DFT results

According to DFT-PBEsol, sodium hydride (Fm-3m) has a Poisson's ratio (Hill average) of 0.170, a longitudinal speed of sound in a polycrystal of 5.948 km/s, a transverse speed of sound in a polycrystal of 3.751 km/s and an elastic Debye temperature of 513.1 K.

According to DFT-PBEsol, CsCl-type SiRu has a Poisson's ratio (Hill average) of 0.311, a longitudinal speed of sound in a polycrystal of 7.098 km/s, a transverse speed of sound in a polycrystal of 3.717 km/s and an elastic Debye temperature of 535.8 K.

At the DFT-PBEsol level, zinc-blende GaP (F-43m) (-1% biaxial strain in the (001) plane) shows a Poisson's ratio (Hill average) of 0.251, a longitudinal speed of sound in a polycrystal of 6.181 km/s, a transverse speed of sound in a polycrystal of 3.562 km/s and an elastic Debye temperature of 434.8 K. As measured, unstrained GaP (F-43m) has a Poisson's ratio of 0.244 (isotropic average of measured elastic constants), a longitudinal speed of sound of 6.32 km/s (298 K) and a transverse speed of sound of 3.75 km/s. As measured, unstrained GaP (cubic, F-43m) has a Debye temperature of 460 K.

According to PET-OMAD-S (machine-learned potential), rock-salt HfC (Fm-3m) has a Poisson's ratio (Hill average) of 0.215, a longitudinal speed of sound in a polycrystal of 5.841 km/s, a transverse speed of sound in a polycrystal of 3.520 km/s and an elastic Debye temperature of 502.7 K. Experimentally, it has a Poisson's ratio of 0.17 (298 K) and a Debye temperature of 549 K (NaCl type, calorimetric).

At the DFT-PBEsol level, c-boron nitride ((111) biaxial strain, ε = +0.5%) shows a Poisson's ratio (Hill average) of 0.117, a longitudinal speed of sound in a polycrystal of 15.94 km/s, a transverse speed of sound in a polycrystal of 10.50 km/s and an elastic Debye temperature of 1892 K. As measured, unstrained BN (cubic, F-43m) has a Poisson's ratio of 0.15. As measured, unstrained BN (zinc blende, F-43m) has a longitudinal speed of sound of 16000 m/s (orientational average, inelastic X-ray scattering) and a transverse speed of sound of 11200 m/s (orientational average, inelastic X-ray scattering). As measured, unstrained BN (zincblende, F-43m) has a Debye temperature of 1700 K.

According to DFT-PBE, carobbiite (potassium fluoride) has a Poisson's ratio (Hill average) of 0.261, a longitudinal speed of sound in a polycrystal of 4.630 km/s, a transverse speed of sound in a polycrystal of 2.633 km/s and an elastic Debye temperature of 321.4 K. In experiments on KF (Fm-3m), the Poisson's ratio is 0.28, the longitudinal speed of sound is 4.641 km/s (298 K), the transverse speed of sound is 2.587 km/s (298 K) and the Debye temperature is 335 K.

At the DFT-PBEsol level, body-centered cubic elemental sodium shows a Poisson's ratio (Hill average) of 0.352. Measurements on it find a Poisson's ratio of 0.32 (bcc, polycrystal, derived from measured elastic moduli).

According to DFT-PBEsol, antiperovskite Ti₃InC has a Poisson's ratio (Hill average) of 0.240, a longitudinal speed of sound in a polycrystal of 6.943 km/s, a transverse speed of sound in a polycrystal of 4.059 km/s and an elastic Debye temperature of 545.7 K.